{"formula": "RbAlC2O6", "sg": "R-3", "xc": "r²SCAN", "lattice parameter a [angstrom]": 4.715, "c [angstrom]": 18.98}
{"formula": "BeZn3Te4", "sg": "I-42m", "case": "Bi_Te defect, 1/16 substitution", "xc": "r²SCAN", "lattice parameter a [angstrom]": 5.978, "c [angstrom]": 12.12, "⟨d⟩ from the doped site to its 4 NNs [angstrom]": 2.639, "atomic volume change ΔΩ/Ω0 [%]": 0.364}
{"formula": "beta-zinc pyrovanadate", "xc": "r²SCAN", "lattice parameter a [angstrom]": 6.481, "cell parameter along the b axis [angstrom]": 8.504, "c [angstrom]": 4.988, "density ρ [g cm⁻³]": 4.298, "average nearest-neighbor distance [angstrom]": 1.769, "avg. distance from Zn to its 6 NNs [angstrom]": 2.120}
{"formula": "orthorhombic potassium niobate", "case": "Cs_K defect, 25% Cs doping", "xc": "HSE06", "lattice parameter a [angstrom]": 3.945, "cell parameter along the b axis [angstrom]": 5.845, "c [angstrom]": 5.897, "⟨d⟩ from the doped site to its 12 NNs [angstrom]": 2.922, "atomic volume change ΔΩ/Ω0 [%]": 4.719}
{"formula": "Cu3AsS4", "sg": "P-43m", "case": "Ag_As defect, 1/4 substitution", "xc": "r²SCAN", "lattice parameter a [angstrom]": 5.268, "⟨d⟩ from the doped site to its 4 NNs [angstrom]": 2.459, "atomic volume change ΔΩ/Ω0 [%]": 0.663}
{"formula": "Pb4SnSe2Te3", "sg": "Fmm2", "xc": "r²SCAN", "remark": "doubtful: the k-mesh, or the interpolation on it, may be too coarse", "lattice parameter a [angstrom]": 6.307, "cell parameter along the b axis [angstrom]": 6.395}
{"formula": "Nb2PtPd9", "sg": "P4/mmm", "xc": "r²SCAN", "lattice parameter a [angstrom]": 3.936, "c [angstrom]": 11.78}
{"formula": "Zr6AlTe2", "sg": "P31m", "xc": "r²SCAN", "lattice parameter a [angstrom]": 7.600, "c [angstrom]": 3.981}
{"formula": "Cs2LiCrI6", "sg": "P-3m1", "xc": "r²SCAN", "lattice parameter a [angstrom]": 8.173, "c [angstrom]": 6.990}
{"formula": "Cs2SnSb2", "sg": "C2/c", "xc": "HSE06", "lattice parameter a [angstrom]": 11.10, "cell parameter along the b axis [angstrom]": 15.64, "c [angstrom]": 7.536}
{"formula": "awaruite (Ni3Fe)", "case": "In_Ni defect, 4.17% In doping", "xc": "PBEsol", "lattice parameter a [angstrom]": 3.520, "⟨d⟩ from the doped site to its 12 NNs [angstrom]": 2.574, "atomic volume change ΔΩ/Ω0 [%]": 2.755}
{"formula": "A15 Cr3Rh", "sg": "Pm-3n", "case": "Ca_Cr defect, 1/24 substitution", "xc": "r²SCAN", "remark": "doubtful", "lattice parameter a [angstrom]": 4.826, "⟨d⟩ from the doped site to its 14 NNs [angstrom]": 2.925, "atomic volume change ΔΩ/Ω0 [%]": 15.92}
{"formula": "YSeO3F", "sg": "P2_1/c", "xc": "r²SCAN", "lattice parameter a [angstrom]": 6.589, "cell parameter along the b axis [angstrom]": 6.911, "c [angstrom]": 7.193, "lattice parameter β (conventional cell) [deg]": 98.97, "observed": "a = 6.577, b = 6.897, c = 7.173 Å (on the paper's own axes)"}
{"formula": "Ga6Se3S2", "sg": "C2/m", "xc": "PBEsol", "lattice parameter a [angstrom]": 6.522, "cell parameter along the b axis [angstrom]": 3.751, "c [angstrom]": 17.52, "density ρ [g cm⁻³]": 5.617, "average nearest-neighbor distance [angstrom]": 2.629, "avg. distance from Se to its 6 NNs [angstrom]": 2.707}
{"formula": "InGa4Sb5", "sg": "Imm2", "xc": "HSE06", "lattice parameter a [angstrom]": 4.395, "cell parameter along the b axis [angstrom]": 21.99, "c [angstrom]": 6.215, "density ρ [g cm⁻³]": 5.543, "average nearest-neighbor distance [angstrom]": 2.672, "minimum atomic pair distance r_min [angstrom]": 2.657}
{"formula": "AgAl4", "sg": "I4/mmm", "xc": "r²SCAN", "lattice parameter a [angstrom]": 2.855, "c [angstrom]": 19.80}
{"formula": "tungstenite (tungsten disulfide)", "sg": "P6_3/mmc", "xc": "r2SCAN+D3(BJ)", "lattice parameter a [angstrom]": 3.169, "c [angstrom]": 12.40, "observed": "a = 3.153, c = 12.343 Å (hexagonal 2H, powder, 300 K, X-ray PDF refinement)"}
{"formula": "Zn6S5Se", "sg": "Cm", "xc": "r²SCAN", "lattice parameter a [angstrom]": 6.653, "cell parameter along the b axis [angstrom]": 3.841, "c [angstrom]": 18.99}
{"formula": "plutonium trichloride", "sg": "P6_3/m", "case": "La_Pu defect, 1/6 substitution", "xc": "PBEsol", "lattice parameter a [angstrom]": 7.315, "c [angstrom]": 4.188, "⟨d⟩ from the doped site to its 9 NNs [angstrom]": 2.902, "atomic volume change ΔΩ/Ω0 [%]": 1.555}
{"formula": "BeAg2SiSe4", "sg": "I-4", "case": "Mn_Ag defect (site 1 of 2), 6.25% Mn doping", "xc": "r²SCAN", "lattice parameter a [angstrom]": 5.894, "c [angstrom]": 10.29, "⟨d⟩ from the doped site to its 4 NNs [angstrom]": 2.540, "atomic volume change ΔΩ/Ω0 [%]": 0.018}
{"formula": "Be17Zr2", "sg": "R-3m", "case": "Ti_Zr defect, 1/4 substitution", "xc": "r²SCAN", "lattice parameter a [angstrom]": 7.472, "c [angstrom]": 10.91, "⟨d⟩ from the doped site to its 19 NNs [angstrom]": 2.732, "atomic volume change ΔΩ/Ω0 [%]": -1.619}
{"formula": "SrLaAgS2Te", "sg": "Cmcm", "case": "Bi_Te defect, 16.7% Bi doping", "xc": "r²SCAN", "lattice parameter a [angstrom]": 4.190, "cell parameter along the b axis [angstrom]": 14.60, "c [angstrom]": 11.64, "⟨d⟩ from the doped site to its 2 NNs [angstrom]": 2.771, "atomic volume change ΔΩ/Ω0 [%]": 0.769}
{"formula": "Cs2CaZn2S4", "sg": "C2/m", "xc": "HSE06", "lattice parameter a [angstrom]": 15.60, "cell parameter along the b axis [angstrom]": 4.062, "c [angstrom]": 8.096, "density ρ [g cm⁻³]": 3.855, "average nearest-neighbor distance [angstrom]": 2.651, "lattice parameter β (conventional cell) [deg]": 108.5}
{"formula": "LiLa2FeO6", "sg": "R-3", "case": "Ag_Fe defect, 1/4 substitution", "xc": "r²SCAN", "remark": "not the ground state", "lattice parameter a [angstrom]": 5.494, "c [angstrom]": 13.15, "⟨d⟩ from the doped site to its 6 NNs [angstrom]": 1.968, "atomic volume change ΔΩ/Ω0 [%]": 2.167}